Ba4CuO5 (P21/m) was studied in r²SCAN, where its V/N equals 19.4 Å3/atom.
Within r²SCAN, FeNiSi (P-62m) is found to have a V/N of 11.5 Å3/atom.
Measurements on CrN (Fm-3m) find a volume of 8.92 Å³/atom (diffraction). chromium nitride (Pm-3n) was studied in r²SCAN, where its V/N equals 13.2 Å3/atom.
Within r2SCAN+U, chromium arsenate (P21/c) is found to have a V/N of 9.5 Å3/atom.
Fe2AsSe3 (C2/m) was studied in r2SCAN+rVV10, where its V/N equals 16.3 Å3/atom.
Within r²SCAN, Nd2Cd4Sb2As3 (R-3m) is found to have a V/N of 28.3 Å3/atom.
Within r²SCAN, Sr2HfReO6 (P21/c) is found to have a V/N of 13.0 Å3/atom.
PtGeBr6 (R-3) was studied in r2SCAN+rVV10, where its V/N equals 30.4 Å3/atom.
Within r2SCAN+rVV10, RbBr2Cl (P4mm) is found to have a V/N of 38.1 Å3/atom.
Within GGA-PBE, aluminum arsenite (R-3) is found to have a V/N of 15.1 Å3/atom.
RaBaFeTeO6 (Cccm) was studied in r2SCAN+U, where its V/N equals 14.1 Å3/atom.
Lu2SnTe4 (C2/m) was studied in r2SCAN+rVV10, where its V/N equals 33.2 Å3/atom.
Measurements on Cr2SiO4 (Fddd) find a volume of 10.89 Å³/atom (diffraction). Cr2SiO4 (Fddd) was studied in r2SCAN+rVV10, where its V/N equals 10.7 Å3/atom.
HfO(OH)Cl (P21/m) was studied in HSE, where its V/N equals 13.2 Å3/atom.
RbNiPO4 (Pna21) was studied in r2SCAN+U, where its V/N equals 14.8 Å3/atom.
Ca(OH)2·H2O (Pmc21) was studied in r2SCAN+D3, where its V/N equals 8.2 Å3/atom.